At the PBE level, LaAlTa2O8 (C2, #5) (biaxial ε∥ = +2%, (100) plane) shows a volume of 13.9 Å³ per atom.

According to PBE, Ge2STe (Cm) (-2.4% uniaxial strain along [100]) (remark: doubtful) has a hole mass (harmonic mean over directions) of 0.157 m_e.

According to vdW-DF, Hf4CNS2 (P-31m, #162) has a theoretical band gap of 0.00 eV.

At the PBE+D3(BJ) level, ZrSSe (P3m1) shows a formation energy of -1.51 eV per atom.

According to PBE+D3, Sn3SSe5 (P3m1, #156) (biaxial ε∥ = +1%, (0001) plane) has a theoretical smallest direct gap of 0.612 eV. When unstrained Sn3SSe5 (alloy, P-3m1) is measured, the optical gap is 1.41 eV (300 K, piezoreflectance).

At the PBEsol level, Pb2SrHfO6 (Fm-3m) shows a density of 7.976 g/cm³, a mean distance to the nearest neighbour of 2.259 Å, a lattice constant a of 8.648 Å and a mean distance from the Hf site to its 6 nearest neighbours of 2.024 Å.

At the SevenNet-0 (machine-learned potential) level, Cu3Al (Pmmn, #59) shows a volume of 12.4 Å³ per atom.

According to MACE-MPA-0 (machine-learned potential), Ni3Cu3In2 (R-3m, #166) has a formation energy of -0.01 eV per atom.

According to PBE, InGa3PAs3 (Pmm2, #25) (+3% [010] uniaxial strain) has an energy relative to the unstrained cell of 6.156 meV/atom and a uniaxial stress, positive in tension of 2.625 GPa.

According to LAK, BaWP2O8 (C2/m, #12) (remark: doubtful) has a density of states within about 0.4 eV of the Fermi level of 0.467 states/eV per atom.

According to optB88-vdW, NaSb (P63/mmc, #194) (starting from the wurtzite structure) (remark: doubtful) has a mean Fermi velocity of 3.313 10⁵ m/s.

According to PBEsol, TiNbGe2Si2 (C2, #5) has a lattice constant a of 4.879 Å, a lattice constant b of 8.413 Å, a lattice constant c of 4.976 Å, a density of 6.373 g/cm³, a mean distance to the nearest neighbour of 2.575 Å and a β of the conventional cell of 119.2 °.

At the PBEsol level, Ga3AlN4 (R-3m) shows an elastic constant C33 of 554.1 GPa, an elastic constant C44 of 141.5 GPa, a Poisson's ratio (Hill average) of 0.219, a longitudinal speed of sound in a polycrystal of 8.331 km/s, a transverse speed of sound in a polycrystal of 4.995 km/s and an elastic Debye temperature of 787.6 K.

According to EAM (force field), CoPtCu6 (P-6m2, #187) (biaxial ε∥ = +0.75%, (0001) plane) has a volume of 11.8 Å³ per atom.

According to SevenNet-0 (machine-learned potential), Zn3SeTe2 (I-4m2, #119) has a bulk modulus of 46 GPa.

At the PET-OMAD-S (machine-learned potential) level, rhombohedral BaTiO3 (R3m) (at 10 GPa) (remark: doubtful) shows a volume of 11.9 Å³ per atom. Measurements on BaTiO3 (R3m) at ambient pressure find a volume of 12.83 Å³/atom (diffraction).